First-principles data

We ran HSE06 on Ba2InO3F (space group #129) (+2% isotropic strain within the (001) plane) and found that its theoretical band-gap energy is 3.59 eV. In the lab, unstrained Ba2InO3F (P4/nmm) shows a band gap of 4.28 eV (powder, diffuse reflectance).
We ran DD-RSH-CAM on 2H-WTe2 (uniaxial [0001] strain of -1.6%) and found that its theoretical band-gap energy is 1.16 eV. When WTe2 (1T') is measured, the band gap is 0.06 eV (monolayer, film, epitaxial, approximate, spin-orbit gap, STS and ARPES).
We ran LDA on Sr6SnGeNF (space group #216) (with the lattice vectors of Sr6SnPbNF) and found that its theoretical band-gap energy is 0.00 eV.
We ran rMS-RPBEl on In3Al3NP5 (space group #156) (uniaxial [1-100] strain of +0.5%) and found that its theoretical band-gap energy is 0.00 eV.
When Y2In2Se5S (space group #8) (uniaxial [001] strain of -4.5%) is calculated with LDA, the theoretical band-gap energy is 0.38 eV.
When MgCN2 (space group #166) (uniaxial [0001] strain of +0.5%) is calculated with PBEsol, the theoretical band-gap energy is 3.60 eV.
We ran HSE06 on CaPtZn2 (space group #123) and found that its theoretical band-gap energy is 0.00 eV.
When SiP (space group #12) (+3% axial strain along [010] at fixed cross-section) is calculated with r2SCAN+D4, the theoretical band-gap energy is 1.05 eV. When unstrained SiP (Cmc21) is measured, the band gap is 1.71 eV.
When L10 NiPd is calculated with HSE06, the theoretical band-gap energy is 0.00 eV.
We ran DD-r2SCANH on BiSbTe5 (space group #8) (uniaxial [010] strain of -2%) and found that its theoretical band-gap energy is 0.87 eV.
When Cs2SrF4 (space group #139) (at p = 1 GPa) is calculated with HSE06, the theoretical band-gap energy is 7.71 eV.
When ordered Sc0.5Al0.5N (space group #115) (at p = 2 GPa) is calculated with HSE06, the theoretical band-gap energy is 3.30 eV.
We ran TASK on rhombohedral Al4C3 (space group R-3m) (+2% biaxial strain in the (10-10) plane, other dimensions held) and found that its theoretical band-gap energy is 1.85 eV. Measurements on unstrained Al4C3 (R-3m) find a band gap of 2.0 eV (approximate value).
When ordered Sn0.3Si0.7 (space group #119) (-1% isotropic strain within the (001) plane) is calculated with LDA, the theoretical band-gap energy is 0.00 eV.
We ran LDA on CuCdVO4 (space group #63) and found that its theoretical band-gap energy is 1.23 eV.
When TiAgCu2 (space group #139) (with the lattice vectors of TiRhCu2) is calculated with HSE06, the theoretical band-gap energy is 0.00 eV.